Simulation summary

Crystal  Space group  Case  lab value  Theory  Remark  Computed bandgap [eV]
AuScGe  P4/nmm  (100) surface plane, 4.8 Å film  -  PBE  -  0.00
L12 Pt3Sc  Pm-3m  -  -  r2SCAN  -  0.00
W5Ta3  Pmmm  -  -  SCAN  -  0.00
Zn3MgSi4O12  C2  -  -  PBE+D3(BJ)  -  4.03
TiTaO4  Cmmm  (010) surface plane, 13.6 Å film  -  PBE  -  0.00
Ge2CO2  I-4m2  two-dimensional crystal, 1 layer  -  PBE+D3(BJ)  -  1.70
Pt2Sn2S4Te3Se  -  two-dimensional crystal  -  rev-vdW-DF2  doubtful: the gap is so narrow that the bands may be crossed or inverted  0.04
Al2GeSiO7  Cm  (010) surface plane, 7.8 Å film  -  WC  -  2.95
rock-salt LiCl  Fm-3m  (001) surface, 7.6 Å film  bulk LiCl (Fm-3m): optical gap 8.6 eV (lowest absorption peak)  PBE  -  5.93
ZrSn3Se8  P-3m1  sheet, 2 layers  -  HSE06  -  0.95
alpha′-InAg3  Pm-3m  -  -  PBE+D3(BJ)  -  0.00
eta2-CuAl  C2/m  (100) surface plane, 8.8 Å film  bulk CuAl (C2/m): band gap 0 eV (metallic, no gap)  PBEsol  -  0.00
W3SeS5  -  two-dimensional crystal  -  GFN1-xTB (tight binding)  -  2.15
SnPbO2  R3m  (11-20) surface plane, 7.6 Å film  -  PBEsol  -  1.34
VHfS4  P2/m  two-dimensional crystal, 1 layer  -  optB88-vdW  -  0.00
Ga2InPAs2  I-4m2  (100) surface plane, 4.0 Å film  -  HSE06@PBE  -  1.87
moncheite (platinum ditelluride)  -  (10-10) surface plane, 3.5 Å film  PtTe2 (layered 1T, P-3m1): band gap 0.5 eV (monolayer, scanning tunneling spectroscopy)  r2SCAN+SOC  -  0.39
hafnium(IV) oxide  P42/nmc  (100) surface plane, 3.6 Å film  bulk HfO2 (phase not stated): band gap 6.0 eV  PBEsol  -  3.86
3R-moly disulfide  R3m  two-dimensional crystal, 2 layers  -  GLLB-SC  -  1.70
CrB-type strontium monosilicide  Cmcm  (001) surface plane, 6.1 Å film  -  PBE  -  0.00
rock-salt PbTe  Fm-3m  (001) surface, 9.6 Å film  bulk PbTe (rock salt, Fm-3m): band gap 0.32 eV (300 K, earlier experiment)  HSE03  -  1.06
InLa  I4/mmm  -  -  PBEsol  -  0.00
Sn2GeSiO8  C2/m  -  -  B3LYP  -  4.03
CuHf  Pm-3m  (110) surface plane, 11.3 Å film  -  PW91  -  0.00
Ge2Sb2Te5  Cm  (010) surface, 6.1 Å film  bulk Ge2Sb2Te5 (hexagonal): optical gap 0.5 eV (indirect, r = 2, approximate, Tauc plot)  HSE06  -  0.98
Ca2BaF6  P-3m1  (10-10) surface plane, 10.5 Å film  -  PBEsol  -  5.74
Ge2Bi2Te5  Cm  -  -  HSE06  -  0.44
zinc silicon nitride  R3m  (11-20) surface plane, 7.6 Å film  -  PBE  -  1.19
ferroelectric orthorhombic zirconium(IV) oxide  -  (100) surface plane, 8.0 Å film  bulk ZrO2 (P21/c): band gap 5.5 eV  HSE06  doubtful: the cells may differ in a second way, such as a distortion that only some of them made, so their differences needn't come from the stated change  5.22
tantalum(III) nitride  -  film with its surfaces parallel to the (11-20) planes, about 9 Å thick, with V for the outermost Ta  -  PBEsol  -  0.00
vacancy-ordered double perovskite cesium chlorostannate  -  -  band gap 3.9 eV (vacancy-ordered double perovskite)  HSE06@PBE  -  3.99
Cu3AgCo  Imm2  (010) surface plane, 5.4 Å film  -  PBEsol  -  0.00